| crystal | symmetry | method | volume per atom [Å3/atom] | experimental value |
|---|---|---|---|---|
| BaFe2O4 (barium monoferrite) | Cmc21, #36 | HSE06 | 15.6 | volume 15.47 Å³/atom (diffraction) |